Pt₂CuB [P3̄m1, No. 164]
functional: DFT-r2SCAN
bulk elastic modulus: 194 GPa

Li₂SrSe₂ [P3̄m1, No. 164]
functional: DFT-PBEsol
bulk elastic modulus: 39 GPa

Nb₃V₂Ge [Cmmm, No. 65]
functional: DFT-HSE06
bulk elastic modulus: 191 GPa

SiN2 [Pa-3]
functional: PET-OMAD-S (machine-learned potential)
bulk elastic modulus: 339 GPa
observed: bulk modulus = 354 GPa

Pd₂InAl [P4/mmm, No. 123]
functional: HISS
bulk elastic modulus: 148 GPa

CuIn₂AsS₂ [I4̄m2, No. 119]
functional: vdW-DF2
bulk elastic modulus: 45 GPa

MgBiSbF₈ [Cm, No. 8]
functional: PET-MAD-S 1.6+D3(BJ) (machine-learned potential)
bulk elastic modulus: 59 GPa

TbMn₂B₂ [I4/mmm, No. 139]
functional: DFT-PBEsol
remark: not the ground state
bulk elastic modulus: 152 GPa

Ti₃MgN₂ [P6₃/mmc, No. 194]
functional: DFT-PBEsol
bulk elastic modulus: 139 GPa

PBiO₅ [C2/c, No. 15]
functional: DFT-PBEsol
bulk elastic modulus: 60 GPa

GaAl2PAs2 [Imm2]
functional: DFT-r2SCAN
bulk elastic modulus: 80 GPa

RbCsS [P4/nmm]
functional: SevenNet-0+D3(BJ) (machine-learned potential)
bulk elastic modulus: 16 GPa